{"formula": "monoclinic Ge2HfCl7F", "sg": "#8", "xc": "DFT-HSE06", "calculated smallest direct gap [eV]": 3.970, "direction-averaged hole mass mh (harmonic mean) [m₀]": 2.465}
{"formula": "cubic Cu3CoW4Nb4Ti4", "sg": "#215", "xc": "DFT-r2SCAN", "mean atomic volume [A^3/atom]": 15.5}
{"formula": "cubic AlIr2Sc", "sg": "#225", "case": "on the lattice of ScIr2Cd", "xc": "mBEEF", "electronic density of states near the Fermi level (within about 0.2 eV) [states/eV per atom]": 0.113}
{"formula": "Cs2NaVClF5", "sg": "I4mm", "xc": "PET-OMat-S+D3(BJ) (machine-learned potential)", "min. optical phonon freq. at Γ (imag. as negative) [1/cm]": 34.78}
{"formula": "orthorhombic ordered SnSe0.8Te0.2", "sg": "#71", "xc": "DFT-PBEsol", "E_form [eV/atom]": -0.40}
{"formula": "tetragonal ZnCu2Hf", "sg": "#123", "case": "on the lattice of TiCu2Zn", "xc": "DFT-HSE06", "calculated electronic band gap [eV]": 0.00}
{"formula": "Y3Sc3Al2N8", "sg": "R3m", "xc": "DFT-HSE06", "calculated smallest direct gap [eV]": 1.863}
{"formula": "C10H8N2S2", "sg": "P21/c", "case": "at 1.5 GPa", "xc": "r²SCAN+rVV10", "mean atomic volume [A^3/atom]": 9.6, "expt.": "C10H8N2S2 (P21/c) at ambient pressure: volume = 10.94 Å³/atom (153 K, diffraction)"}